DFT results

Compound	Symmetry	Theory	Volume per atom [Å³ per atom]	experimental value
Sr2Fe3O6Te	I4/mmm, #139	r2SCAN	19.7	-
AuSbTe	C2/c, #15	r2SCAN	28.4	-
tungsten oxydichloride (WOCl2)	P42/mcm, #132	r²SCAN+U	21.7	-
rubidium tetrafluoroferrate(III) (RbFeF4)	P4/mmm, #123	r2SCAN	16.1	RbFeF4 (Pbcm): volume 15.30 Å³/atom (diffraction)
Sn4P3	R-3m	PBE	23.9	-
TlSbTeSe	P21/m, #11	r²SCAN+rVV10	30.7	-
ordered BSe0.5S0.5	Pmn21, #31	r²SCAN+rVV10	14.1	-
NaCdSb	F-43m, #216	r²SCAN+rVV10	26.4	-